Calculated properties

NaLiB2C2 [P-3m1], 1 + 1 superlattice / WC / calculated E_gap 1.0 eV
AlScSb2 [P63mc] / r2SCAN / calculated E_gap 0.2 eV
α-InCuSe2 / HSE06 / calculated E_gap 0.8 eV [experiment: band gap = 1.06 eV]
AuCd-type PtNb / LDA / calculated E_gap 0.0 eV [experiment: PtNb (phase not stated): band gap = 0 eV (a metal, no gap)]
NiTe, two-dimensional crystal / LDA / calculated E_gap 0.0 eV
In2PdCuAu6 [P3m1], superlattice with 2/2 periodicity / HSE06 / calculated E_gap 0.0 eV
Ga2CuCo2Ti [Amm2] / PBEsol / calculated E_gap 0.0 eV
Co2SiGe [Pm], 4 + 4 superlattice / HSE06 / calculated E_gap 0.0 eV
Au2SrBaAs2 [P-3m1], superlattice with 1/1 periodicity / mBJ / calculated E_gap 0.0 eV
Mo2S2SeTe [P3m1] / HSEsol / calculated E_gap 0.9 eV
Cd3Mg3SeSTe4 [Cm], superlattice with 1/1 periodicity / r2SCAN0 / calculated E_gap 2.9 eV
beta-PbO / GW (G₀W₀@r2SCAN) / calculated E_gap 2.6 eV [experiment: band gap = 2.7 eV (orthorhombic, indirect)]
Li4Ni [I4/mmm] / PBEsol+DMFT / calculated E_gap 0.0 eV
Ga2PAs [Cm] / HSE06@PBE / calculated E_gap 1.7 eV [experiment: Ga2PAs (alloy, F-43m): band gap = 2.0 eV (300 K)]
Cu2AuNiPt2Fe2 [P-4m2], superlattice with 2/2 periodicity / PBEsol / calculated E_gap 0.0 eV
RuFeSrBaO6 [F-43m], superlattice with 1/1 periodicity / OFR2 (remark: not the ground state) / calculated E_gap 0.0 eV
BiIn2NiPd [P3m1] / AM05 / calculated E_gap 0.0 eV
PbAt2, two-dimensional crystal, two stacked monolayers, same orientation, astatine above deeper-lying astatine / LDA / calculated E_gap 1.7 eV
MgAgSr2 [P21/m] / AM05 / calculated E_gap 0.0 eV
NbAsP [Cm] / HSE06 (remark: doubtful: so small a gap may close between the k-points) / calculated E_gap 0.1 eV
RuOsN4 [P2/m], superlattice with 1/1 periodicity / r2SCAN / calculated E_gap 0.0 eV
InZnAsSe [R3m] / HSE06 / calculated E_gap 1.0 eV
ZnMg3Se4 [P-43m] / GW (G₀W₀@PBEsol) / calculated E_gap 3.5 eV
GaNi3Te2, two-dimensional crystal, double layer, interlayer rotation 180°, Te–Te eclipsed across the interface / HISS / calculated E_gap 0.0 eV
Bi4InAlSr2 [Pmma], superlattice with 2/2 periodicity / r2SCAN / calculated E_gap 0.0 eV
fergusonite NbLuO4 / HSE06 / calculated E_gap 5.3 eV
Cd2Au2ScY [P4/mmm], superlattice with 1/1 periodicity / WC / calculated E_gap 0.0 eV
NpAl2 [P6/mmm] / LDA / calculated E_gap 0.0 eV [experiment: NpAl2 (MgCu2 type, Fd-3m): band gap = 0 eV (metallic, no gap)]
Ca6SiGeO2 [P4/mmm], superlattice with 2/2 periodicity / HSE06 / calculated E_gap 0.5 eV [experiment: Ca6SiGeO2 (alloy, Pnma): band gap = 0.84 eV (diffuse reflectance)]
GaAlAg2S4 [I-4], superlattice with 1/1 periodicity / PBEsol / calculated E_gap 1.3 eV
Ga2Mg2S5, two-dimensional crystal, double layer, interlayer rotation 180°, S–S eclipsed across the interface / HSE06+D3 / calculated E_gap 2.5 eV
GaPdCoSr [Pmm2], superlattice with 1/1 periodicity / PBEsol+DMFT / calculated E_gap 0.0 eV